Calculated properties

- ordered Sn0.75Ge0.25O2 (space group R-3): DFT-r2SCAN formation energy -1.72 eV per atom
- ordered YSi0.75Ge0.25 (space group Cm): GAM formation energy -0.65 eV per atom
- Ga2AlBAs4 (space group I-42m), same cell size and shape as Ga2AlBP4: DD-r²SCANH calculated smallest direct gap 1.556 eV
- KNaCu2TeSe (space group C2/m): r²SCAN+D3(BJ) hole mass (harmonic mean over directions) 0.224 m_e, energy of mixing from KNaCu2Te2 and KNaCu2Se2 in the P-3m1 structure 10.12 meV/atom
- ordered NaBeAs0.25P0.75 (space group I4mm): DFT-HSE06 (remark: doubtful: it includes the strain energy of another functional's geometry) energy of mixing from NaBeP and NaBeAs in the P4/nmm structure 1.777 meV/atom
- Mg3RuNi2In3 (space group P-62m): DFT-PBEsol elastic constant C33 88.19 GPa, elastic constant C44 31.78 GPa, Poisson's ratio (Hill average) 0.343, longitudinal speed of sound in a polycrystal 4.305 km/s, transverse speed of sound in a polycrystal 2.104 km/s, elastic Debye temperature 274.6 K
- Al4TeSeS2 (space group R3m), at 1 GPa: DD-r²SCANH calculated smallest direct gap 2.545 eV
- CdZn3S2Se2 (space group P3m1): DFT-HSE06 calculated band gap 2.42 eV
- ZrWS2Te2 (space group P3m1): r²SCAN+rVV10 volume 23.9 Å³ per atom
- SrCO3 (space group R3m), -2.25% isotropic strain within the (11-20) plane: MS0 volume 12.7 Å³ per atom [measured: unstrained SrCO3 (Pnma): volume = 12.84 Å³/atom (diffraction)]
- FrFeF6 (space group R-3m): HSE03 calculated band gap 3.83 eV
- MgAgCuIn (space group F-43m): DFT (LDA) formation energy -0.12 eV per atom
- WNb2 (space group P-1): DFT-PBEsol volume 16.8 Å³ per atom
- Lu3CuO6 (space group P-1): DD-r²SCANH+SOC calculated band gap 2.26 eV
- In2SbAlAs4 (space group R3m): DFT-PBEsol density of states within about 0.2 eV of the Fermi level 0.142 states/eV per atom
- Ti4RuCu (space group P4/mmm): DFT-HSE06 volume 15.3 Å³ per atom
- AgIn (space group I41/amd): DFT (LDA) calculated band gap 0.00 eV
- Na2CdSTe (space group P3m1): DFT-r2SCAN lowest optical phonon at the zone centre (negative if imaginary) 76.55 cm⁻¹
- TiPt2Se4Te2 (space group P-3m1), uniaxial [11-20] strain of +2%: r²SCAN+D3(BJ) mean transverse strain -0.759 %
- MgTlAlSeTe3 (space group P1): DFT-HSE06 density 5.191 g/cm³, mean distance to the nearest neighbour 2.576 Å, lattice constant a 6.084 Å, lattice constant b 6.141 Å, lattice constant c 7.467 Å, mean distance from the Mg site to its 4 nearest neighbours 2.763 Å
- 3C-SiC (space group F-43m), +0.75% shear strain between [110] and [001]: DFT (LDA) energy relative to the unstrained cell 0.452 meV/atom, shear stress 1.908 GPa
- KBrCl2 (space group R-3m): DFT-PBEsol volume 39.6 Å³ per atom
- ordered CsGeBr0.5Cl2.5 (space group Cm): PET-MAD-S 1.6 (machine-learned potential) lowest optical phonon at the zone centre (negative if imaginary) -121.7 cm⁻¹
- eta-Ti3N2: MACE-MPA-0 (machine-learned potential) (remark: without LO-TO splitting) highest zone-center phonon frequency 536 cm⁻¹